Within r²SCAN, HIV in P6_3/mmc, #194 (at 4 GPa) is found to have a calculated E_gap of 0.00 eV. Within GGA-PBE, MoSi2Ti in Pmc2_1, #26 is found to have a unit-cell edge length a of 3.905 angstrom, a cell parameter along the b axis of 4.879 angstrom, a unit cell dimension c of 6.105 angstrom, a density of 5.710 g/cc, an average nearest-neighbour interatomic distance of 2.499 angstrom and a shortest bond length from Ti to its first coordination sphere of 2.528 angstrom. Within AM05, LiTaO3 in R-3c (at 16 GPa) is found to have a conduction-band effective mass of 0.65 m_e. As2Ga3P in Pmm2, #25 (+3% biaxial strain in the (100) plane) was studied in HSE06@PBE, where its calculated E_gap equals 1.09 eV. Sr2PdO3 in Immm (+1.2% biaxial strain in the (001) plane) was studied in PET-OMat-S (machine-learned potential), where its mean atomic volume equals 15.8 Å^3/atom. In the lab, unstrained Sr2PdO3 (Immm) shows a volume of 15.10 Å³/atom (diffraction). In3O4 in Fd-3m was studied in PET-OMat-S (machine-learned potential), where its mean atomic volume equals 14.7 Å^3/atom. GaInN2 in P-4m2, #115 (+3% uniaxial strain along [001]) was studied in SevenNet-l3i5 (machine-learned potential) (remark: without LO-TO splitting), where its highest phonon wavenumber at q = 0 (without LO–TO splitting) equals 594 cm-1. AlGa3O8Zn2 in R-3m, #166 was studied in GGA-PBEsol, where its conduction-band effective mass equals 0.26 m_e. Fe3Pt2 in P4/mmm, #123 (no spin) was studied in r²SCAN, where its density of states N(E) averaged over approximately EF ± 0.4 eV equals 1.733 states/eV per atom. Within LAK, AlB7N8 in Imm2 (remark: doubtful) is found to have a mh* (harmonic average over directions) of 1.281 m_e. Within GGA-PBE, Ni3Pd3Rb4S8 in C2, #5 is found to have a mean atomic volume of 24.8 Å^3/atom. Within MACE-MPA-0 (machine-learned potential), anti-bixbyite Mg3P2 is found to have a mean atomic volume of 21.6 Å^3/atom. In experiments on it, the volume is 21.65 Å³/atom (diffraction). Within RPBE, Br2PPb2Rb in P-6m2, #187 (+1% biaxial strain in the (0001) plane) is found to have a calculated direct band gap of 0.326 eV. FPW in P-6m2, #187 was studied in PBE+D3(BJ), where its density equals 8.784 g/cc, its average nearest-neighbour interatomic distance equals 2.412 angstrom, its unit-cell edge length a equals 2.817 angstrom, its unit cell dimension c equals 12.86 angstrom and its average nearest-neighbor distance at the 3-coordinate F site equals 2.300 angstrom. Within GGA-PBEsol, Ga4PAs3 in P-43m is found to have a minimum optical phonon frequency ω_min at the Γ point (imaginary modes negative) of 75.40 cm-1. MgO2Zn in I-42d, #122 was studied in SevenNet-l3i5 (machine-learned potential), where its enthalpy of formation equals -2.02 eV atom⁻¹.